First-principles data

## SnPb2TeO4Br2 (Amm2), +2.4% biaxial strain in the (100) plane, other dimensions held
DFT-HSE06 results
mean distance to the closest neighbouring atom: 2.391 Å
minimum distance from Te to its nearest neighbors: 1.997 Å
longest Te–X distance (X = first-shell neighbor): 1.997 Å

## SbSe₂ (#164)
DFT (LDA) results
remark: doubtful: it includes the strain energy of another functional's geometry
structural energy difference relative to the C2/m form: 39.02 meV/atom

## MnPt₅ (#65)
MACE-MPA-0 (machine-learned potential) results
E_f: -0.26 eV per atom

## FePt₂Pd₆ (#12)
MACE-MPA-0 (machine-learned potential) results
GH: 63.30 GPa
VRH Young's modulus: 170.4 GPa
Poisson's ratio (Voigt–Reuss–Hill average): 0.346
longitudinal sound speed in the polycrystalline material: 4.508 km s⁻¹
vt (polycrystal): 2.187 km s⁻¹
Debye temperature (elastic): 295.9 K

## MgHF (#46)
DD-r2SCANH results
theoretical band gap: 8.16 eV

## TiSn₃S₈ (#156), +1% uniaxial deformation along [11̄00]
PBEsol+DMFT results
theoretical band gap: 0.73 eV

## δ-NbN, same cell size and shape as HfN
DFT-r2SCAN results
theoretical band gap: 0.00 eV
measured: unstrained NbN (Fm-3m): band gap = 0 eV (a metal, no gap)

## HfRu5Al4 (P4/mmm), at 5 GPa
DFT-PBEsol results
volume: 13.6 Å^3/atom

## In₃GaSe₄ (#156), -2.4% uniaxial deformation along [112̄0]
DFT (LDA) results
electron effective mass m*: 0.08 m0

## Pu₄SeS₃ (#221), +2.4% isotropic strain within the (001) plane
SCAN+rVV10 results
net magnetization: 2.91 μB/atom

## MgPd₅Al₄ (#123), -2% isotropic strain within the (100) plane
DFT-r2SCAN results
remark: doubtful
total energy per atom referenced to zero strain: 5.436 meV/atom

## Mo₂S₃ (#11), +1% uniaxial deformation along [010]
PET-OMat-S (machine-learned potential) results
volume: 16.8 Å^3/atom
measured: unstrained Mo2S3 (P21/m): volume = 16.48 Å³/atom (diffraction)

## Ti₂ZrGeO₈ (#121)
revTPSS results
theoretical smallest valence-to-conduction band gap at the same k-point: 2.848 eV

## CaCoNiSi₂ (#119)
SCAN results
D(E) averaged from about 0.4 eV below to about 0.4 eV above EF: 0.605 states/eV per atom

## HfTaTi₂O₈ (#12), +3% isotropic strain within the (001) plane
DFT-HSE06 results
highest spin moment of any atom: 0.464 μ_B

## Pd4Ag2ZnHg (P4/mmm)
DFT-HSE06 results
volume: 16.1 Å^3/atom

## NiCu₄ (#84)
vdW-DF3-opt1 results
D(E) averaged from about 0.4 eV below to about 0.4 eV above EF: 0.495 states/eV per atom

## YTaGa (#129)
PET-MAD-S 1.6 (machine-learned potential) results
E_f: -0.46 eV per atom

## Co3Pt5 (Cmmm), spins ferromagnetic
LAK results
remark: doubtful: it includes the strain energy of another functional's geometry
E_f: -0.20 eV per atom

## Rb₂KNaCu₂Sb₂ (#6)
DFT-HSE06 results
theoretical smallest valence-to-conduction band gap at the same k-point: 1.834 eV

## C₃H₃BrN₂S₃ (#11)
r2SCAN+D3(BJ) results
minimum distance from S to its nearest neighbors: 1.635 Å
longest S–X distance (X = first-shell neighbor): 1.801 Å

## InAl₃BAs₅ (#160), shear strain of +0.75% between the [112̄0] and [11̄00] directions
DFT-HSE06 results
theoretical smallest valence-to-conduction band gap at the same k-point: 0.248 eV

## CaAg₂AlSe₄ (#23), same cell size and shape as BaAg₂AlSe₄
DFT-PBEsol results
D(E) averaged from about 0.2 eV below to about 0.2 eV above EF: 0.320 states/eV per atom

## anatase-type SnO2 (I41/amd)
DFT-HSE06 results
remark: doubtful: it includes the strain energy of another functional's geometry
E_f: -1.66 eV per atom
measured: SnO2 (tetragonal, P42/mnm): formation enthalpy = -580.7 kJ/mol (298 K)